First-principles data

* Ruddlesden-Popper O4Sr2Ti in I4/mmm, under 2 GPa: mBJ calculated band gap 3.02 eV; vs observed: O4Sr2Ti (I4/mmm) at ambient pressure: band gap = 3.52 eV (powder, 295 K, diffuse reflectance)
* cubic LiNZn in F-43m, (111) in-plane biaxial strain of +3%, no out-of-plane cell relaxation: WC calculated band gap 0.39 eV; vs observed: unstrained LiNZn (F-43m): band gap = 1.98 eV (photoacoustic spectroscopy)
* SeZn, +1% [001] uniaxial strain: GGA-PBEsol calculated band gap 1.21 eV; vs observed: unstrained SeZn (F-43m): band gap = 2.58 eV (298 K, direct)
* tetragonal GePdSi in I-4m2, same cell size and shape as PdPtGe: r²SCAN calculated band gap 0.00 eV
* cubic HfPtSi in F-43m: GGA-PBEsol calculated band gap 1.30 eV
* TaCo2Al in P4/mmm, on the lattice of TaRu2Al: DFT-LDA calculated band gap 0.00 eV
* KO3Br in R3m, +1.2% biaxial strain in the (0001) plane: HSE (remark: doubtful: the step to a band edge, which was taken from another method's bands, may not hold here) calculated band gap 5.20 eV
* MgCdTe2 in R3m: HSE06@PBE calculated band gap 2.10 eV
* ZrO2 in P42/nmc, +3% uniaxial strain along [110]: HSE06@PBE calculated band gap 5.77 eV; vs observed: unstrained ZrO2 (tetragonal, P42/nmc): band gap = 5.8 eV
* rock-salt ClLi: HSE06@PBE calculated band gap 7.88 eV; vs observed: band gap = 9.33 eV
* trigonal BGaPSb in P3m1: WC calculated band gap 0.55 eV
* LiBSiO4 in I-4, +0.8% biaxial strain in the (001) plane: PBEsol+D3(BJ) calculated band gap 6.45 eV